Calculated properties

[hybrid DFT (HSE06)] cesium silver iodide CsAg4I5 (space group P213): calculated band gap = 3.0 eV
[DFT (r2SCAN)] aluminum tantalum niobium oxide Al7Ta16NbO48 (space group Fmm2): density = 8.40 g/cm³, cohesive energy = 7.14 eV/atom
[DFT (r2SCAN)] rubidium lanthanum indium oxide RbLa2InO5 (space group Pnma), (210) facet: surface energy = 0.9 J/m²
[DFT (r2SCAN)] Ba6ZrO8 (space group Fm-3m): shear modulus = 41 GPa, Young's modulus = 106 GPa
[DFT (r2SCAN)] Li3Zn2Be2Al3S10 (space group P1): formation energy = -1.3 eV per atom
[DFT (r2SCAN)] zirconium molybdenum oxide Zr9Mo4O3 (space group P63/mmc): net magnetic moment = 0.0 μB per atom
[hybrid DFT (HSE06)] Sc2O3 (space group R-3c) (remark: without LO-TO splitting): highest zone-center phonon frequency = 655 cm⁻¹ [observed: Sc2O3 (Ia-3): highest zone-centre phonon = 669 cm⁻¹ (powder, Raman)]
[RPBE] RhIrP (space group F-43m), (111) surface: adsorption energy of H by RPBE = -0.13 eV, adsorption energy of S by RPBE = -0.85 eV, adsorption energy of H less that of S by RPBE = 0.72 eV